Computed values

Cd3(SH)S2Cl (C2/c) by HSE06 -> calculated Eg^dir 2.77 eV, calculated energy gap including spin-orbit interaction 2.76 eV
RbK₂TmV₂O₈ (P3̄m1) by HSEsol (remark: 4f levels left out) -> calculated Eg^dir 5.21 eV, calculated energy gap including spin-orbit interaction 5.07 eV
TlAl₃(BO₃)₄ (C2/c) by HSE06 -> calculated Eg^dir 3.77 eV
CsInSb (C2/m) by HSE06 -> calculated Eg^dir 1.00 eV, calculated energy gap including spin-orbit interaction 0.65 eV
orthorhombic magnesium tin nitride by HSE06 -> calculated Eg^dir 2.32 eV, calculated energy gap including spin-orbit interaction 2.32 eV, density 5.13 g/cm^3, E_compound − E_competing phases -35 meV/atom [experiment: MgSnN2 (alloy, Fm-3m): band gap = 2.3 eV]
LiGeSeS (P1̄) by HSE06 -> calculated Eg^dir 2.44 eV, calculated energy gap including spin-orbit interaction 2.42 eV, density 3.44 g/cm^3, E_compound − E_competing phases 28 meV/atom
Zn2SnSiAs4 (I-42m) by HSE06+D3 -> calculated Eg^dir 0.93 eV, density 5.34 g/cm^3, E_compound − E_competing phases 15 meV/atom
HgPdF₆ (R3̄) by HSE06 -> calculated Eg^dir 3.70 eV
Li₂GaAlO₄ (R3̄m) by HSE06 -> calculated Eg^dir 6.79 eV, calculated energy gap including spin-orbit interaction 6.72 eV, density 4.32 g/cm^3, E_compound − E_competing phases 41 meV/atom
SrAl₂ThO₆ (P4/mmm) by r2SCAN -> calculated Eg^dir 4.68 eV
CuGaSe2 (P2/m) by HSE06 -> calculated Eg^dir 1.37 eV [experiment: CuGaSe2 (chalcopyrite, I-42d): band gap = 1.67 eV (direct)]
Mg₂ZnS₃ (Cc) by r2SCAN -> calculated Eg^dir 3.60 eV